Computed values

When Sn3In2Se3Te3 in C2/m is calculated with PBEsol, the volume per atom is 28.3 Å³/atom.

Experiment gives unstrained Ir (Fm-3m) a volume of 14.15 Å³/atom (diffraction). When fcc Ir in Fm-3m (-1.5% biaxial strain in the (110) plane) is calculated with GFN1-xTB (tight binding), the volume per atom is 14.9 Å³/atom.

We ran HSE06 on Sr2Ag2CoO2Se2 in I4/mmm and found that its volume per atom is 18.4 Å³/atom.

We ran PET-OMat-S (machine-learned potential) on In5GaAs2Sb4 in Cm (-0.5% biaxial strain in the (010) plane) and found that its volume per atom is 32.8 Å³/atom.

When Zr8Co3Cu in C222 (+0.5% biaxial strain in the (010) plane) is calculated with vdW-DF2, the volume per atom is 19.7 Å³/atom.

When K2BaSiSe4 in I-42m is calculated with r2SCAN, the volume per atom is 33.6 Å³/atom.

We ran r2SCAN on YSc4Ir5 in P4/mmm (+2.4% biaxial strain in the (001) plane) and found that its volume per atom is 17.7 Å³/atom.

In experiments on unstrained Ta2VO6 (P42/mnm), the volume is 11.05 Å³/atom (diffraction). When trirutile Ta2VO6 (+1% biaxial strain in the (100) plane) is calculated with r2SCAN (remark: not the ground state), the volume per atom is 11.7 Å³/atom.

We ran PBEsol on Cs2ReF6 (cesium hexafluororhenate(IV)) in P-3m1 and found that its volume per atom is 18.6 Å³/atom.

We ran PBEsol on MgGa6Al in P4/mmm (at 10 GPa) and found that its volume per atom is 15.4 Å³/atom.

When MnCd2 in P4/mmm is calculated with PBEsol (remark: not the ground state), the volume per atom is 21.1 Å³/atom.

When Ca5MgSe6 in P-62m is calculated with r2SCAN, the volume per atom is 30.7 Å³/atom.

We ran GAM on CuPS3 in P4_2/mnm (at 4 GPa) and found that its volume per atom is 19.8 Å³/atom.

When Cu2CrSiSe4 in Pmn2_1 is calculated with MACE-MPA-0 (machine-learned potential), the volume per atom is 22.2 Å³/atom.

We ran vdW-DF on ordered Mg0.8Zn0.2Se in R-3m and found that its volume per atom is 21.8 Å³/atom.

We ran PET-OMat-S (machine-learned potential) on BiTlSeTe in P-6m2 and found that its volume per atom is 33.6 Å³/atom.

When Kr (krypton) in P6_3/mmc (at 2 GPa) is calculated with HSE06+D3, the volume per atom is 38.1 Å³/atom.

We ran PET-OMat-S (machine-learned potential) on TaPt6Ga in P4/mmm and found that its volume per atom is 15.7 Å³/atom.

When In2Ga3As2Bi3 in Imm2 (-0.75% biaxial strain in the (001) plane) is calculated with PBEsol, the volume per atom is 30.0 Å³/atom.

When Ba3Sr2ZnO6 in C2 is calculated with r2SCAN, the volume per atom is 18.3 Å³/atom.

When SnAsSe2 in P2_1/m is calculated with SevenNet-l3i5 (machine-learned potential), the volume per atom is 27.3 Å³/atom.

We ran PBEsol+D3 on Ca2Sr2SiGe in P-4m2 (at 3 GPa) and found that its volume per atom is 30.0 Å³/atom.

We ran HSE06 on CdSnZn2Te4 in I-4 (+1.5% biaxial strain in the (001) plane) and found that its volume per atom is 34.6 Å³/atom.

We ran PET-OMAD-S (machine-learned potential) on ordered GaP0.25As0.75 in Amm2 and found that its volume per atom is 22.0 Å³/atom.